DFT results

Q: What does RS-DDH give for GaNH2 [R3m]?
A: The computed bandgap is 5.64 eV.

Task: estimate the HSE06 hybrid DFT result for Sc3TiAu4 intermetallic [#123].
Answer: computed bandgap 0.00 eV

Q: What does HSE06 hybrid DFT give for magnesium cadmium zinc selenide (Mg2CdZn3Se6) [#156]?
A: The computed bandgap is 2.31 eV.

Task: estimate the HSE06 hybrid DFT result for cadmium magnesium zinc oxide (Cd2MgZn3O6) [#1].
Answer: computed bandgap 2.08 eV

Q: What does DFT (PBEsol) give for VTi3C2Si2 [Pmm2]?
A: The computed bandgap is 0.00 eV.

Task: estimate the DD-r²SCANH result for Li4Sr3Sn2N6 [C2/m].
Answer: computed bandgap 3.15 eV

Q: What does r2SCAN meta-GGA give for ordered Sn0.5Ge0.5Se0.5Te0.5 [#160] (at 1.5 GPa)?
A: The computed bandgap is 0.44 eV.

Task: estimate the DFT (PBEsol) result for ordered Mg0.25Zn0.75S0.75Te0.25 [#156] (on the lattice of CdZn3S3Te).
Answer: computed bandgap 0.00 eV

Q: What does HSE06 hybrid DFT give for BaLaNi2Ru2Ge4 [#21]?
A: The computed bandgap is 0.00 eV.

Q: What does HSE06 hybrid DFT give for titanium tantalum silicide (TiTa3Si2) [#42] (+1.5% biaxial strain in the (001) plane, other dimensions held)?
A: The computed bandgap is 0.00 eV.

Q: What does HSE06 hybrid DFT give for potassium hexafluoroarsenate [#148] (-1.5% uniaxial strain along [0001])?
A: The computed bandgap is 8.16 eV.

Task: estimate the HSE06 hybrid DFT result for Hg2ZnSeTe2 [#8].
Answer: computed bandgap 0.44 eV

Task: estimate the MS-PBEl result for Ba4Sc4AsP3 [I4mm].
Answer: computed bandgap 0.00 eV

Q: What does HSE06 hybrid DFT give for Sc2NiZn [Cmmm]?
A: The computed bandgap is 0.00 eV.

Q: What does PBEsol+U give for calcium zinc oxide (Ca4ZnO5) [#79] (+1.8% shear strain between [001] and [110])?
A: The computed bandgap is 3.25 eV.

Task: estimate the HSE06 hybrid DFT result for ordered Zn0.25Hg0.75Te [#160].
Answer: computed bandgap 0.29 eV

Q: What does HSE06+D3(BJ) give for VMnSe2 [P-4m2]?
A: The computed bandgap is 0.00 eV.

Q: What does HLE17 give for gallium aluminum phosphide (GaAl2P3) [#44] (+2% uniaxial strain along [100], other dimensions held)?
A: The computed bandgap is 2.58 eV.

Task: estimate the HSE06 hybrid DFT result for Cs2KRbAgAuP2 [#1].
Answer: computed bandgap 1.55 eV

Task: estimate the r2SCAN meta-GGA result for ordered Nb0.5Ta1.5Si [#42] (on the lattice of HfTa3Si2).
Answer: computed bandgap 0.00 eV

Q: What does GW (G₀W₀@r²SCAN) give for molybdenum zinc indium fluoride (MoZnInF6) [#149]?
A: The computed bandgap is 4.67 eV.

Task: estimate the HSE06 hybrid DFT result for NbZr3CN3 [#25].
Answer: computed bandgap 0.00 eV

Q: What does sX-LDA give for wurtzite gallium phosphide (+1.5% biaxial strain in the (11-20) plane, other dimensions held)?
A: The computed bandgap is 1.69 eV.
Measurements on GaP (wurtzite, P63mc) find a band gap of 2.13 eV (nanostructure, 4 K).

Task: estimate the HSE12 result for ordered Ac2NOBr0.5Cl0.5 [#8].
Answer: computed bandgap 2.98 eV